Simulation summary

| crystal | space group | system | functional | remark | result | experiment |
|---|---|---|---|---|---|---|
| 1:2 ordered perovskite barium magnesium tantalum oxide | - | - | PBE0 | - | cell length a 5.773 Å; cell length c 7.095 Å | a = 5.774, c = 7.095 Å (perovskite, ceramic) |
| NaAsSe2 | Pbca | - | r2SCAN-L | - | cell length a 5.870 Å; cell length b 24.299 Å; cell length c 11.942 Å | a = 5.83, b = 24.27, c = 11.82 Å (diffraction, on the paper's own axes) |
| CsLu7S11 | No. 64 | - | HSEsol | - | cell length a 15.199 Å; cell length b 13.287 Å; cell length c 18.666 Å | a = 15.228, b = 13.357, c = 18.777 Å (293 K, diffraction, on the paper's own axes) |
| chalcopyrite zinc tin diarsenide | - | - | r2SCAN+D4 | - | cell length a 5.843 Å; cell length c 11.720 Å | a = 5.851, c = 11.704 Å (chalcopyrite, 298 K) |
| rock-salt lead monoselenide | No. 225 | based on the r²SCAN-rVV10 crystal structure | r2SCAN0 | - | computed lowest direct bandgap 1.49 eV | smallest direct gap = 0.29 eV (rocksalt, 300 K) |
| rock-salt sodium bromide | No. 225 | - | PET-OMAD, harmonic, on a structure that the potential relaxed and DFT didn't | without LO-TO splitting | highest-frequency Γ mode without LO–TO splitting 136 1/cm | NaBr (Fm-3m): highest zone-centre phonon = 135 cm⁻¹ (film, far-infrared transmission) |
| rhombohedral dibismuth triselenide | - | - | r2SCAN+rVV10, Reuss's bound, as under hydrostatic pressure | - | incompressibility 30 GPa | bulk modulus = 32.9 GPa (powder, equation-of-state fit) |
| half-Heusler HfPdSn | No. 216 | - | r2SCAN0 | - | computed band gap 1.28 eV | - |